Zn₂Te₃O₈ [C2/c], +3% biaxial strain in the (001) plane, other dimensions held by LAK => hole effective mass (harmonic mean over directions) 2.187 m0
InGa3N4 [P3m1] by DFT (r2SCAN) => cell volume per atom 12.4 Å³ per atom
BaSrTi2O6 [Amm2], at 2 GPa by DFT-PBEsol => cell parameter a 7.827 Å, lattice constant b 5.554 Å, c lattice constant 5.559 Å, mass per unit volume 5.727 g cm⁻³, avg. NN distance rNN 2.075 Å, shortest bond length from Sr to its first coordination sphere 2.693 Å
VSeO₅ [Pnma] by WC (remark: doubtful) => N(E) within ~0.4 eV of EF 0.193 states/eV per atom, spin polarization near the Fermi level 86.66 %
Nb [Im-3m], at 15 GPa by SevenNet-0 (machine-learned potential) => cell volume per atom 17.0 Å³ per atom; vs measured: Nb (Im-3m) at ambient pressure: volume 17.98 Å³/atom (diffraction)
Ta4RhAl11 [C222] by MACE-MPA-0 (machine-learned potential) => ΔHf -0.37 eV atom⁻¹
AlInN₂ [P3m1] by DFT (LDA) (remark: doubtful) => ε∞ (isotropic average) 6.257
AlInO3 [R3c] by HSE06@PBE => computed VBM–CBM gap 4.04 eV